DFT results

DFT-r2SCAN run on C12H24Br2FeN24O6 (P-1, triclinic) finished: r2SCAN gap without the coupling = 0.64 eV
DFT-r2SCAN run on C6H15Cu6NS5 (P-1, triclinic) finished: r2SCAN gap without the coupling = 1.55 eV
DFT-r2SCAN run on RbGaTe2 (I4/mcm, tetragonal) finished: r2SCAN gap without the coupling = 1.12 eV
DFT-r2SCAN run on strontium silicofluoride (SrSiF6) (R-3, rhombohedral) finished: r2SCAN gap without the coupling = 8.49 eV
DFT-r2SCAN run on KNa4H5 (C2/m, monoclinic) finished: r2SCAN gap without the coupling = 3.98 eV
DFT-r2SCAN run on Na2CeI6 (R-3, rhombohedral) finished: r2SCAN gap without the coupling = 1.03 eV
DFT-r2SCAN run on AgTeO3 (P21/m, monoclinic) finished: r2SCAN gap without the coupling = 1.72 eV
DFT-r2SCAN run on C20H17O2P (Cc, monoclinic) finished: r2SCAN gap without the coupling = 3.31 eV
DFT-r2SCAN run on RbKC2 (Pnma, orthorhombic) finished: r2SCAN gap without the coupling = 4.12 eV
DFT-r2SCAN run on Cs2K3CuAs2 (P63/mmc, hexagonal) finished: r2SCAN gap without the coupling = 0.52 eV
DFT-r2SCAN run on barium zinc oxysulfide (BaZnOS) (P3m1, trigonal) finished: r2SCAN gap without the coupling = 2.74 eV [measured: BaZnOS (Cmcm): optical gap = 3.9 eV (give or take 0.3, at an unstated temperature, by diffuse-reflectance spectroscopy)]
DFT-r2SCAN run on C20H8F6O6 (P-1, triclinic) finished: r2SCAN gap without the coupling = 3.77 eV
DFT-r2SCAN run on CuBe2GaTe4 (I-42m) finished: r2SCAN gap without the coupling = 1.08 eV
DFT-r2SCAN run on C10H10N2 (Fdd2, orthorhombic) finished: r2SCAN gap without the coupling = 3.10 eV
DFT-r2SCAN run on YAuO3 (Pbcm, orthorhombic) finished: r2SCAN gap without the coupling = 2.50 eV
DFT-r2SCAN run on BaRh2(SeO3)4 (P2/c) finished: r2SCAN gap without the coupling = 1.91 eV